crystal  symmetry  system  functional  volume [Å³/atom]  observed
rhombohedral KNbO3  -  -2.4% strain applied along the [11-20] axis  PET-OMAD-S (machine-learned potential)  13  unstrained KNbO3 (P4mm): volume = 12.98 Å³/atom (diffraction)
CdCu3S2Se2  P3m1  -  GGA-PBE  21  -